{"formula": "YMg3Si2", "sg": "P6/mmm", "case": "at 0.5 GPa", "xc": "r2SCAN meta-GGA", "calculated E_gap [eV]": 0.0}
{"formula": "Al3 Ga1 N4", "sg": "P-43m, no. 215", "case": "at 12 GPa", "xc": "MS2", "calculated E_gap [eV]": 3.8, "experiment": "Al0.75Ga0.25N (alloy, wurtzite, P63mc): band gap 5.25 eV (film, 300 K, deep-UV photoluminescence)"}
{"formula": "zinc-blende gallium(III) arsenide", "case": "+1.5% shear strain between [110] and [001]", "xc": "HSE06@PBE", "calculated E_gap [eV]": 1.2, "experiment": "unstrained GaAs (zincblende, F-43m): band gap 1.43 eV"}
{"formula": "Al1 In2 N4 Y1", "sg": "P3m1, no. 156", "xc": "HSE06@PBE", "calculated E_gap [eV]": 1.6}